Ta2W3CN4 (P-6m2), +1% biaxial strain in the (11-20) plane by PBEsol -> average volume per atom 10.6 Å3/atom
Au (Fm-3m) by PW91 -> average volume per atom 17.9 Å3/atom; vs experimental value: volume = 16.88 Å³/atom (293 K, diffraction)
Ti2CN (Pmm2) by MACE-MPA-0 (machine-learned potential) -> average volume per atom 9.8 Å3/atom
tin platinum selenide SnPt2Se6 (P-3m1), +2% biaxial strain in the (0001) plane by rev-vdW-DF2 -> average volume per atom 22.6 Å3/atom
fcc Pt, at 5 GPa by GFN1-xTB (tight binding) -> average volume per atom 16.9 Å3/atom; vs experimental value: Pt (Fm-3m) at ambient pressure: volume = 15.09 Å³/atom (diffraction)
wurtzite ZnO (P63mc), +1.2% uniaxial strain along [0001] by Tersoff (force field) -> average volume per atom 11.8 Å3/atom; vs experimental value: unstrained ZnO (P63mc): volume = 11.90 Å³/atom (293 K, diffraction)
barium bismuth niobium oxide Ba2BiNbO6 (P4/mmm), at 16 GPa by PBE -> average volume per atom 14.5 Å3/atom
modified-fluorite RuO2 by r2SCAN -> average volume per atom 9.5 Å3/atom; vs experimental value: RuO2 (P42/mnm): volume = 10.45 Å³/atom (diffraction)
Sn3Ge4Si3 (Cm) by vdW-DF-C09 -> average volume per atom 25.9 Å3/atom
tantalum tungsten platinum telluride TaWPt2Te8 (P2/m) by PBEsol -> average volume per atom 25.7 Å3/atom
ZrHfS3Se (P3m1) by LDA -> average volume per atom 21.5 Å3/atom
cesium zinc chloride Cs3ZnCl5 (I4/mcm) by SevenNet-l3i5 (machine-learned potential) -> average volume per atom 36.5 Å3/atom; vs experimental value: volume = 34.39 Å³/atom (292 K, diffraction)
Li2FeTe2 (P-4m2) by PET-OMat-S (machine-learned potential) (remark: not the ground state) -> average volume per atom 25.9 Å3/atom
CsNiF4 (P4/n) by PBE+U -> average volume per atom 16.4 Å3/atom
GeSc2SeTe3 (Imm2), -2.25% biaxial strain in the (100) plane by PBEsol -> average volume per atom 25.7 Å3/atom
wakefieldite (VYO4), +1.5% uniaxial strain along [110] by MACE-MPA-0 (machine-learned potential) -> average volume per atom 14.0 Å3/atom; vs experimental value: unstrained VYO4 (I41/amd): volume = 13.28 Å³/atom (diffraction)
InB2P3 (Cmcm) by LDA -> average volume per atom 17.9 Å3/atom
Ge (Ia-3) by PBEsol -> average volume per atom 20.9 Å3/atom; vs experimental value: Ge (Fd-3m): volume = 22.64 Å³/atom (298 K, diffraction)
TiOSe (F-43m) by MACE-MPA-0 (machine-learned potential) -> average volume per atom 16.1 Å3/atom
Zr3Al3C5 (P63/mmc), -1.2% biaxial strain in the (11-20) plane by PET-OMat-S (machine-learned potential) -> average volume per atom 12.1 Å3/atom
B2 FeCo, at 1.5 GPa by EAM (force field) -> average volume per atom 11.3 Å3/atom; vs experimental value: FeCo (Pm-3m) at ambient pressure: volume = 11.66 Å³/atom (diffraction)
Hf3AuZn2 (P-3m1), +2% uniaxial strain along [0001] by PET-MAD-S 1.6 (machine-learned potential) -> average volume per atom 18.3 Å3/atom
vacancy-ordered double perovskite TiCs2Cl6 by PBE -> average volume per atom 33.4 Å3/atom; vs experimental value: volume = 29.64 Å³/atom (diffraction)
PbZnPSb (I212121) by PBE -> average volume per atom 29.1 Å3/atom